First-principles data

PtAg₂H₂ (space group C2/m) was studied in GGA-PBEsol, where its atomic volume equals 11.4 Å³ per atom.

ReMoSbS₂ (space group Pm) was studied in GGA-PBEsol, where its atomic volume equals 18.2 Å³ per atom.

SnZnSe2 (space group R3m) was studied in MACE-MPA-0+D3(BJ) (machine-learned potential), where its atomic volume equals 26.8 Å³ per atom.

R8 germanium was studied in MACE-MPA-0 (machine-learned potential), where its atomic volume equals 21.6 Å³ per atom. Experimentally, Ge (Fd-3m) has a volume of 22.63 Å³/atom (298 K, diffraction).

Hf2Zr4Ni3Pt3Ge6 (space group P-4m2) was studied in PET-OMat-S (machine-learned potential), where its atomic volume equals 18.4 Å³ per atom.

Mo₄GaS₈ (space group F4̄3m) was studied in GGA-PBEsol, where its atomic volume equals 17.4 Å³ per atom. When it is measured, the volume is 17.77 Å³/atom (diffraction).

PbCdSeTe (space group R3m) was studied in GGA-PBE, where its atomic volume equals 29.2 Å³ per atom.

Within PET-OMat-S (machine-learned potential), Cd₄SeS₂Te (space group Pm) is found to have an atomic volume of 29.4 Å³ per atom.

Ti₂VC₃ (space group Immm) was studied in PET-OMat-S (machine-learned potential), where its atomic volume equals 9.8 Å³ per atom.

Within PBE+D3(BJ), Sc₂Te₃ (scandium sesquitelluride) (space group R3̄m) is found to have an atomic volume of 28.4 Å³ per atom. Experimentally, Sc2Te3 (Fddd) has a volume of 29.41 Å³/atom (298 K, diffraction).

Within LDA, Mo4S3Te5 (space group Pm) is found to have an atomic volume of 22.0 Å³ per atom.

CaH₂GeO₄ (space group I4̄2d) was studied in GGA-PBEsol, where its atomic volume equals 10.2 Å³ per atom.

Sc₃InN₄ (space group C2/m) was studied in PET-OMat-S+D3(BJ) (machine-learned potential), where its atomic volume equals 11.6 Å³ per atom.

Al₂PAs (space group P3m1) was studied in PET-MAD-S 1.6 (machine-learned potential), where its atomic volume equals 21.7 Å³ per atom.

Within MACE-MPA-0 (machine-learned potential), YSc₄N₅ (space group C2/m) is found to have an atomic volume of 12.2 Å³ per atom.

Within PET-OMat-S+D3(BJ) (machine-learned potential), La₃LuN₄ (space group Pm3̄m) is found to have an atomic volume of 17.1 Å³ per atom.

rutile hafnium(IV) oxide was studied in GGA-PBEsol, where its atomic volume equals 12.5 Å³ per atom. Measurements on HfO2 (P21/c) find a volume of 11.53 Å³/atom (diffraction).

Within PET-OMat-S (machine-learned potential), Sr₂MoCrO₆ (space group P4/mmm) (remark: not the ground state) is found to have an atomic volume of 12.7 Å³ per atom.

Within GGA-PBEsol, Sr3AsBr3 (space group Pm-3m) is found to have an atomic volume of 33.7 Å³ per atom.

3R-MoSe2 (space group R3m) was studied in PBE+D3(BJ), where its atomic volume equals 19.7 Å³ per atom.

WHfSe₄ (space group Cm) was studied in optB88-vdW, where its atomic volume equals 23.2 Å³ per atom.

AlInO3 (space group R3c) was studied in GGA-PBE, where its atomic volume equals 10.5 Å³ per atom.

Li2MnFeV2O8 (space group C2/m) was studied in r²SCAN, where its atomic volume equals 11.0 Å³ per atom.

Within GGA-PBEsol, Al5GaP3As3 (space group Cm) is found to have an atomic volume of 21.6 Å³ per atom.